Calculated properties

* Mg<sub>3</sub>S<sub>2</sub>SeTe<sub>3</sub>Zn<sub>3</sub> (Cm), -2% uniaxial strain along [010]: HSE06 computed energy band gap 2.3 eV
* Cs<sub>2</sub>HgS<sub>2</sub> (I4/mmm): r²SCANh computed energy band gap 3.1 eV
* N<sub>4</sub>Zr<sub>3</sub> (R-3m): LDA computed energy band gap 0.9 eV; vs experiment: N4Zr3 (cubic (c-N4Zr3), I-43d): band gap = 1.6 eV
* CdN6 (C2), +2.4% uniaxial strain along [100]: HSE06 computed energy band gap 3.5 eV
* Ga<sub>2</sub>In<sub>2</sub>N<sub>3</sub>Sb (R3m): r²SCAN+D3(BJ) computed energy band gap 0.0 eV
* Ba2IrCu (Amm2): HSE06 computed energy band gap 0.0 eV
* CaAg2 (Imma), +1.5% biaxial strain in the (010) plane: HSE06 computed energy band gap 0.0 eV
* InScZn (F-43m): r²SCAN computed energy band gap 0.0 eV
* MgRbSb (P4/nmm): HSE12 computed energy band gap 1.8 eV
* AgBiCl<sub>2</sub>S (Cmcm): LAK computed energy band gap 1.6 eV
* AgI<sub>4</sub>Li<sub>2</sub>Na (I-42m), -3% uniaxial strain along [110]: TPSSh computed energy band gap 4.1 eV
* CoNiSe<sub>2</sub> (R-3m): r²SCAN computed energy band gap 0.0 eV
* zinc-blende BeO, at 4 GPa: HSE06 computed energy band gap 8.8 eV; vs experiment: BeO (wurtzite, P63mc) at ambient pressure: band gap = 10.6 eV
* ordered AlP<sub>0.25</sub>As<sub>0.25</sub>Sb<sub>0.5</sub> (R3m): r²SCAN computed energy band gap 0.9 eV
* CuAl3P2Se2 (P-4m2), +2% biaxial strain in the (001) plane, other dimensions held: PBEsol computed energy band gap 0.9 eV
* MgBi4O8 (P-1), -2% biaxial strain in the (001) plane: HSE06 computed energy band gap 2.1 eV